DFT results

Task: estimate the r²SCANh result for AsMo3ReTe7 (Pm).
Answer: average volume per atom 28.0 Å3/atom

Q: What does r2SCAN give for Nd3Si6N11 (P-421m)?
A: The E_form is -1.44 eV/atom.

Task: estimate the r2SCAN result for GaNi2ReTi2 (Cmcm).
Answer: average volume per atom 13.9 Å3/atom

Task: estimate the r²SCAN+rVV10 result for Cd3Cu8GaGdGe3Se12Te4 (Pm) (remark: the magnetic order is undecided).
Answer: max. atomic moment 6.99 Bohr magnetons, μ0M 0.11 T and magnetic energy difference ΔE = E_other − EFM (lowest-energy other order) -5 meV per magnetic atom

Task: estimate the r²SCAN+rVV10 result for the (10-11) Ge24NaSn6Te32W surface (R3m).
Answer: surface energy γ 0.35 J m-2

Task: estimate the r2SCAN result for GeLi2Mg (F-43m).
Answer: crystallographic density Dx 2.81 g/cc, decomposition energy (negative if stable) 21 meV atom⁻¹ and crystal binding energy relative to isolated atoms 2.56 eV/atom

Q: What does DD-r²SCANH with spin-orbit coupling give for AlAsGeO6 (P4_2nm)?
A: The calculated VBM–CBM gap is 5.34 eV.

Task: estimate the r2SCAN result for Nb12WO33 (C2).
Answer: bulk elastic modulus 170 GPa

Q: What does r2SCAN give for Ca3O16Sc8Th (P2_1) (non-spin-polarized)?
A: The average volume per atom is 11.9 Å3/atom.

Task: estimate the r2SCAN result for an interstitial hydrogen atom (H_i) in ErNiSc (Pm) (remark: 4f moments left out).
Answer: H binding energy (one added atom) 0.90 eV, lattice volume expansion due to a single hydrogen interstitial 1.4 Å³ and change in total magnetic moment of the cell on adding one H atom 0.00 Bohr magnetons

Q: What does r2SCAN give for the (21-30) MgO surface (P6_3/mmc)?
A: The r2SCAN molecular adsorption energy of H2 is -0.17 eV.

Q: What does r²SCAN+rVV10 give for the (110) O6PbPtSn surface (P4_2nm)?
A: The ionization potential (IP) is 6.84 eV.

Task: estimate the r2SCAN result for Cs2Li2O4Si (P-1).
Answer: self-trapped hole (STH) level above Ev 2.08 eV and energy gain upon hole self-trapping 0.80 eV

Task: estimate the r2SCAN result for ordered MgSe0.8125S0.1875 (P6_3/mmc).
Answer: G-modulus 39 GPa and Young's modulus (Y) 98 GPa

Q: What does r2SCAN give for Na2O2 (Cmce)?
A: The average volume per atom is 12.7 Å3/atom.
Experiment gives Na2O2 (P-62m) a volume of 12.40 Å³/atom (diffraction).

Q: What does r2SCAN give for Ta5WCrC5 (Cmmm)?
A: The max. atomic moment is 1.28 Bohr magnetons, the μ0M is 0.00 T, the absolute DOS spin polarization at EF is 0.00 % and the magnetic energy difference ΔE = E_other − EFM (lowest-energy other order) is -56 meV per magnetic atom.

Task: estimate the r2SCAN result for ordered ScGa0.5Al0.5O3 (P2_1/c).
Answer: crystallographic density Dx 4.87 g/cc, decomposition energy (negative if stable) 37 meV atom⁻¹ and crystal binding energy relative to isolated atoms 6.39 eV/atom

Task: estimate the the study of a defect (r²SCAN, against HSE06's band edges) result for an interstitial hydrogen atom (H_i) in CsPd2Te3 (R-3m).
Answer: defect formation energy E_f (EF at midgap, most favorable chemical potentials) 1.47 eV

Q: What does RPBE give for the (100) surface of B20 PtAl (P213)?
A: The chlorine adsorption energy calculated with the RPBE functional is -1.01 eV.

Q: What does r2SCAN give for SrCa3Ni13 (R3m)?
A: The bulk elastic modulus is 69 GPa.

Task: estimate the r2SCAN result for B3CuNa2Nd2O9 (Ima2) (remark: 4f moments left out).
Answer: magnetic moment per atom 0.00 μ_B/atom

Q: What does r2SCAN give for RuP (P213)?
A: The E_form is -0.51 eV/atom.

Task: estimate the a learned potential, on a structure that the potential relaxed and DFT didn't result for La4C9 (I-43d).
Answer: volume after relaxation with a machine-learning interatomic potential instead of DFT 15.35 Å3/atom, E_f (MLIP energy and geometry, not DFT-relaxed) -0.217 eV/atom and MLP-predicted formation energy with respect to competing phases for a structure relaxed by the MLP only, without DFT 67 meV atom⁻¹

Task: estimate the r2SCAN result for Lu2O4 (C2/m).
Answer: bulk elastic modulus 174 GPa